Simulation summary

PbAg<sub>2</sub>GeSe<sub>4</sub> in Ama2, in the unit cell of Ag<sub>2</sub>PbGeS<sub>4</sub>; DFT (r2SCAN); calculated bandgap: 0.82 eV
NbTiPb<sub>2</sub>O<sub>6</sub> in P4/mmm; SCAN; density of states within about 0.2 eV of the Fermi energy: 0.250 states/eV per atom
trigonal Te in P3121, at 2 GPa; PBE+D3(BJ); relative volume variation: -4.851 %
GaAlO3 in R32, R32 order with 88% unlike pairs; DFT (PBEsol); cell volume per atom: 9.2 Å³/atom
CdSnSe<sub>2</sub> in P4/mmm, +2.4% [001] uniaxial strain; MS2; cell volume per atom: 24.9 Å³/atom
SiO<sub>2</sub> in Imma, (100)-plane biaxial strain: +1.6%; DFT (PBE) (remark: without LO-TO splitting); highest phonon wavenumber at q = 0 (without LO–TO splitting): 1171 1/cm [expt.: unstrained SiO2 (P42/mnm): highest zone-centre phonon = 966.2 cm⁻¹ (Raman)]
Ti<sub>2</sub>SrBaO<sub>6</sub> in Pm, +0.75% [010] uniaxial strain; DFT (PBEsol); cell volume per atom: 12.3 Å³/atom
BiSb in R3m, (11-20)-plane biaxial strain: +3%; PET-OMat-S (machine-learned potential); cell volume per atom: 35.7 Å³/atom